Simulation summary

crystal & symmetry & system & theory & remark & result & experiment \\
\hline
orthorhombic In$_6$AsSb$_5$ & Pmm2 & - & PET-MAD-S 1.6 (machine-learned potential) & without LO-TO splitting & highest zone-center phonon frequency 205 cm⁻¹ & - \\
triclinic Ag$_2$TaNb$_5$O$_{16}$ & P1 & - & PBEsol & - & calculated smallest direct gap 1.786 eV & - \\
HfZrO4 & Pc & -0.5% biaxial strain in the (001) plane & optB88-vdW & - & calculated smallest direct gap 4.230 eV & - \\
SrMnSn & P4/nmm & on the lattice of BaMnSn & rev-vdW-DF2 & - & net magnetic moment 0.00 μB per atom & - \\
InZr4SiC2 & P-6m2, no. 187 & - & SCAN+rVV10 & doubtful: it includes the strain energy of another functional's geometry & formation energy -0.87 eV per atom & - \\
orthorhombic Ag$_3$VS$_2$Te$_2$ & Cmm2 & - & r2SCAN & - & hole mass (harmonic mean over directions) 0.519 m_e & - \\
trigonal MoSiGe & P3$_2$12 & - & optB88-vdW & - & volume 14.6 Å³ per atom & - \\
Cd2MnI6 & P-31m & - & r²SCAN+rVV10 & - & mean electron effective mass 0.65 electron masses & - \\
tetragonal K$_2$NaAsBr$_2$Cl$_4$ & I4/mmm & - & r²SCAN+rVV10 & - & volume 28.4 Å³ per atom & - \\
BiO2 & C2/c & +2% uniaxial strain along [001] & HISS & - & volume 14.3 Å³ per atom & unstrained BiO2 (C2/c): volume = 13.98 Å³/atom (diffraction) \\
orthorhombic Al$_4$GeHfO$_{10}$ & Amm2 & under 2.5 GPa & HSE06 & - & lowest optical phonon at the zone centre (negative if imaginary) 115.3 cm⁻¹ & - \\
triclinic Sb$_2$Te$_2$SeS & P$\bar{1}$ & - & HSE06 & doubtful: the cells may differ in a second way, such as a distortion that only some of them made, so their differences needn't come from the stated change & volume 32.4 Å³ per atom & - \\
monoclinic MgCuF$_4$ & P2$_1$/c & - & PBEsol & - & volume 11.2 Å³ per atom & - \\
monoclinic GeBiTe$_2$Se & C2 & - & HSE06+D3(BJ) & - & calculated smallest direct gap 0.466 eV & - \\
cubic Cd$_2$ScZn & F$\bar{4}$3m & - & PET-OMat-S (machine-learned potential) & - & shear modulus (Hill average) 25.34 GPa; Young's modulus (Hill average) 67.15 GPa; elastic constant C11 79.30 GPa; elastic constant C12 56.15 GPa; elastic constant C44 42.52 GPa; Poisson's ratio (Hill average) 0.325 & - \\
trigonal Na$_4$SeS$_3$ & P3m1 & - & PBEsol & - & formation energy -0.83 eV per atom & - \\
tetragonal YZnSn$_2$ & P4/nmm & -1% (001) biaxial strain & HSE06 & - & calculated band gap 0.00 eV & - \\
trigonal AlAu$_2$Cu$_9$ & P$\bar{3}$m1 & - & EAM (force field) & - & volume 13.2 Å³ per atom & - \\
tetragonal RhIn$_2$ & I4/mcm & - & vdW-DF-cx & - & formation energy -0.32 eV per atom & - \\
orthorhombic NiCu & Pmma & in the PtCu lattice & PBEsol & - & density of states within about 0.2 eV of the Fermi level 1.591 states/eV per atom; mean Fermi velocity 1.619 10⁵ m/s; spin polarisation near the Fermi level -64.50 %; largest spin moment on one atom 0.350 μB & - \\
orthorhombic Ir$_2$Pt & Immm & - & LDA (VWN) & - & density of states within about 0.2 eV of the Fermi level 1.241 states/eV per atom; mean Fermi velocity 4.610 10⁵ m/s & - \\
hexagonal ScSb & P6$_3$/mmc & under 2 GPa & r2SCAN & - & resistivity from phonons at 300 K (in the basal plane) 17.05 μΩ cm; resistivity from phonons at 300 K (along c) 28.31 μΩ cm; electron-phonon coupling constant λ 0.084; electrons' mean free path at 300 K 28.28 nm & - \\
CaCdAsH & P63mc & +0.5% uniaxial strain along [11-20] & optB88-vdW & - & energy relative to the unstrained cell 0.118 meV/atom; uniaxial stress, positive in tension 0.364 GPa & - \\
SrCa2Se3 & P-3m1 & - & PET-OMat-S+D3(BJ) (machine-learned potential) & without LO-TO splitting & highest zone-center phonon frequency 253 cm⁻¹ & - \\
orthorhombic Lu$_2$Sc$_2$S$_3$O$_4$ & Amm2 & - & mTASK & - & hole mass (harmonic mean over directions) 0.766 m_e & - \\
monoclinic AlInSSe$_2$ & Cc & - & r2SCAN & - & formation energy -0.89 eV per atom & - \\
hexagonal AuRh$_3$ & P$\bar{6}$m2 & in the IrRh$_3$ lattice & PBEsol & - & density of states within about 0.2 eV of the Fermi level 1.542 states/eV per atom; mean Fermi velocity 3.118 10⁵ m/s; Drude plasma energy (mean over directions) 6.399 eV; Drude plasma energy (in the basal plane) 6.549 eV; Drude plasma energy (along c) 6.090 eV; resistivity times mean free path, ρλ (mean over directions) 4.874 10⁻¹⁶ Ω m² & - \\
tetragonal In$_4$AlSb$_5$ & I$\bar{4}$m2 & sheared by +0.75% between the [110] and [001] axes & PBEsol & without LO-TO splitting & highest zone-center phonon frequency 299 cm⁻¹ & - \\
rhombohedral Ca$_2$Pd$_3$Ga & R$\bar{3}$m & - & PBEsol & - & lowest optical phonon at the zone centre (negative if imaginary) 87.14 cm⁻¹ & - \\
RbNa2H3 & Immm & - & PBEsol & - & volume 18.0 Å³ per atom & - \\
rhombohedral GaAl$_3$As$_3$Bi & R3m & - & PBEsol & - & formation energy -0.23 eV per atom & - \\
tetragonal SrLa$_2$InN & P4/mmm & - & r2SCAN & - & lattice constant a 5.136 Å; lattice constant c 5.253 Å; density 5.923 g/cm³; mean distance to the nearest neighbour 2.792 Å; mean distance from Sr to its 2 nearest neighbours 2.626 Å & - \\